Calculated properties

When InAlZnO4 (indium aluminum zinc oxide) (space group R3m, No. 160) is calculated with DFT (PBE), the lattice constant a is 3.290 Å, the lattice constant c is 25.92 Å, the density is 5.561 g/cm³, the mean distance to the nearest neighbour is 1.968 Å and the mean distance from Al to its 5 nearest neighbours is 1.899 Å.

We ran DFT (PBEsol) on Al2In3P3As2 (space group Cm, No. 8) and found that its lattice constant a is 7.087 Å, its lattice constant b is 4.092 Å and its lattice constant c is 16.94 Å.

When an I atom occupying a Se lattice site (I_Se) (site 2 of 2) in ordered ZnS0.5Se0.5 (space group P3m1, No. 156) (on 1 of 8 sublattice sites) is calculated with DFT (PBEsol), the lattice constant a is 3.921 Å, the lattice constant c is 12.88 Å, the mean distance from the doped site to its 4 nearest neighbours is 2.767 Å and the change in volume per atom is 2.986 %.

Experiment gives ZrCo2 (Fd-3m) a = 6.951 Å (MgCu2 type (C15)). When intermetallic ZrCo2 (space group Fd-3m, No. 227) is calculated with DFT-LDA, the lattice constant a is 6.740 Å.

When a Si atom occupying a Ga lattice site (Si_Ga) in AlGaPAs (space group R3m, No. 160) (on 1 of 7 sublattice sites) is calculated with r2SCAN meta-GGA, the lattice constant a is 3.920 Å, the lattice constant c is 19.29 Å, the mean distance from the doped site to its 4 nearest neighbours is 2.348 Å and the change in volume per atom is -0.767 %.

When a Ca atom occupying a Na lattice site (Ca_Na) in double perovskite LaNaCs2Cl6 (on 1 of 4 sublattice sites) is calculated with DFT (PBEsol), the lattice constant a is 10.91 Å, the mean distance from the doped site to its 6 nearest neighbours is 2.677 Å and the change in volume per atom is 0.101 %.

We ran DFT (PBEsol) on ordered PbS0.75Se0.25 (space group P4/mmm, No. 123) and found that its lattice constant a is 4.209 Å and its lattice constant c is 11.90 Å.

We ran DFT (PBEsol) on N substituting for C in zinc-blende TiC (space group F-43m) (12.5% N) and found that its lattice constant a is 4.663 Å, its mean distance from the doped site to its 4 nearest neighbours is 2.003 Å and its change in volume per atom is -1.345 %.

When a Fe atom occupying a Ni lattice site (Fe_Ni) in MgCu2-type Ni2Sc (on 1 of 16 sublattice sites) is calculated with r2SCAN meta-GGA, the lattice constant a is 6.878 Å, the mean distance from the doped site to its 6 nearest neighbours is 2.401 Å and the change in volume per atom is 0.917 %.

When MgCdHgTe3 (magnesium cadmium mercury telluride) (space group Imm2, No. 44) is calculated with r2SCAN meta-GGA, the lattice constant a is 4.636 Å, the lattice constant b is 4.636 Å and the lattice constant c is 19.45 Å.

When In substituting for Si (6-fold site) in gamma-Si3N4 (space group Fd-3m) (1 in 12) is calculated with DFT (PBE), the lattice constant a is 7.933 Å, the mean distance from the doped site to its 6 nearest neighbours is 2.119 Å and the change in volume per atom is 4.796 %.

When a W atom occupying a Hf lattice site (W_Hf) in rock-salt HfC (space group Fm-3m, No. 225) (dopant: W, 25%) is calculated with DFT (PBEsol), the lattice constant a is 4.525 Å, the mean distance from the doped site to its 6 nearest neighbours is 2.262 Å and the change in volume per atom is -5.147 %.

We ran DFT (PBEsol) on In2GaAlAs4 (space group R3m) and found that its lattice constant a is 4.159 Å and its lattice constant c is 40.79 Å.

When RbKBrI (space group P4/mmm) is calculated with DFT (PBE), the lattice constant a is 4.995 Å and the lattice constant c is 7.186 Å.

We ran PBE+D3(BJ) on an Ag atom occupying a Cd lattice site (Ag_Cd) in beta-H2CdO2 (dopant: Ag, 25%) and found that its lattice constant a is 3.568 Å, its lattice constant c is 4.540 Å, its mean distance from the doped site to its 6 nearest neighbours is 2.338 Å and its change in volume per atom is -0.837 %.

We ran r2SCAN meta-GGA on Ga2S2Te (space group I41md) and found that its lattice constant a is 7.139 Å and its lattice constant c is 10.23 Å.

Experiment gives MoN (hexagonal) a density of 9.18 g/cm³ (theoretical density). We ran DFT (PBEsol) on MoN (molybdenum nitride) (space group P6_3/mmc, No. 194) and found that its lattice constant a is 2.831 Å, its lattice constant c is 11.30 Å, its density is 9.308 g/cm³, its mean distance to the nearest neighbour is 2.146 Å and its shortest distance between two atoms is 2.130 Å.

When CaSrSTe (space group R3m, No. 160) is calculated with DFT (PBE), the lattice constant a is 4.384 Å and the lattice constant c is 21.72 Å.

When ScInGa2Se6 (scandium indium gallium selenide) (space group P-3m1, No. 164) is calculated with DFT (PBE), the lattice constant a is 3.988 Å and the lattice constant c is 18.62 Å.

We ran DFT (PBEsol) on a Sb atom occupying a Pb lattice site (Sb_Pb) (site 1 of 2) in Pb4SnSe5 (lead tin selenide) (space group R-3m, No. 166) (dopant: Sb, 25%) and found that its lattice constant a is 4.347 Å, its lattice constant c is 50.30 Å, its mean distance from the doped site to its 6 nearest neighbours is 2.924 Å and its change in volume per atom is -1.977 %.

We ran DFT (PBE) on a Cu atom occupying a Ni lattice site (Cu_Ni) in B2 GaNi (on 1 of 16 sublattice sites) and found that its lattice constant a is 2.924 Å, its mean distance from the doped site to its 8 nearest neighbours is 2.568 Å and its change in volume per atom is 0.581 %.

Measurements on Ti2AlN (P63/mmc) find a = 2.99, c = 13.61 Å. We ran r2SCAN meta-GGA on Ti2AlN (titanium aluminum nitride) (space group P6_3/mmc, No. 194) and found that its lattice constant a is 2.981 Å and its lattice constant c is 13.62 Å.

When an Au atom occupying a Pt lattice site (Au_Pt) (site 3 of 3) in intermetallic Ru5Pt3 (space group Pmm2, No. 25) (dopant: Au, 8.33%) is calculated with DFT (PBE), the lattice constant a is 2.757 Å, the lattice constant b is 4.390 Å, the lattice constant c is 9.613 Å, the mean distance from the doped site to its 12 nearest neighbours is 2.786 Å and the change in volume per atom is 0.474 %.

We ran rev-vdW-DF2 on an I atom occupying a S lattice site (I_S) (site 4 of 4) in ordered W0.25Mo0.75S2 (space group Pmm2, No. 25) (on 1 of 16 sublattice sites) and found that its lattice constant a is 3.184 Å, its lattice constant b is 12.64 Å, its lattice constant c is 5.514 Å, its mean distance from the doped site to its 3 nearest neighbours is 2.804 Å and its change in volume per atom is 3.436 %.

When Pb substituting for Co in NiCo2S4 (space group I41/amd) (1 in 8) is calculated with DFT (PBE), the lattice constant a is 6.753 Å, the lattice constant c is 9.500 Å, the mean distance from the doped site to its 6 nearest neighbours is 2.619 Å and the change in volume per atom is 6.200 %.

When a Ge atom occupying a Si lattice site (Ge_Si) in SiO2 (space group P6_322, No. 182) (on 1 of 12 sublattice sites) is calculated with DFT (PBEsol), the lattice constant a is 5.061 Å, the lattice constant c is 8.644 Å, the mean distance from the doped site to its 4 nearest neighbours is 1.732 Å and the change in volume per atom is 0.543 %.

As measured, PtMn (P4/mmm) has a = 2.726, c = 3.712 Å (diffraction). We ran DFT (PBE) on PtMn (space group P4/mmm) and found that its lattice constant a is 2.800 Å and its lattice constant c is 3.722 Å.

We ran DFT (PBEsol) on intermetallic MgHfRe2Fe2 (space group Pm, No. 6) and found that its lattice constant a is 4.984 Å, its lattice constant b is 8.213 Å and its lattice constant c is 4.985 Å.

When a Ca atom occupying an Y lattice site (Ca_Y) (next to 12 Y) in intermetallic LaY2 (space group P-6m2, No. 187) (dopant: Ca, 25%) is calculated with DFT (PBEsol), the lattice constant a is 3.624 Å, the lattice constant c is 17.67 Å, the mean distance from the doped site to its 12 nearest neighbours is 3.657 Å and the change in volume per atom is 3.197 %.

We ran rev-vdW-DF2 on Si substituting for As in Ge2As2Te5 (space group P-3m1) (12.5% Si) and found that its lattice constant a is 4.120 Å, its lattice constant c is 16.71 Å, its mean distance from the doped site to its 6 nearest neighbours is 2.905 Å and its change in volume per atom is -1.198 %.

When CrZrO3 (chromium zirconium oxide) (space group Pnma, No. 62) is calculated with r2SCAN meta-GGA (remark: not the ground state), the lattice constant a is 5.331 Å, the lattice constant b is 9.178 Å and the lattice constant c is 4.879 Å.

We ran r2SCAN meta-GGA on Pb substituting for Sb in K2Sb2Al2O7 (space group P-3m1) (1 in 4) and found that its lattice constant a is 5.683 Å, its lattice constant c is 8.095 Å, its mean distance from the doped site to its 3 nearest neighbours is 2.088 Å and its change in volume per atom is 1.647 %.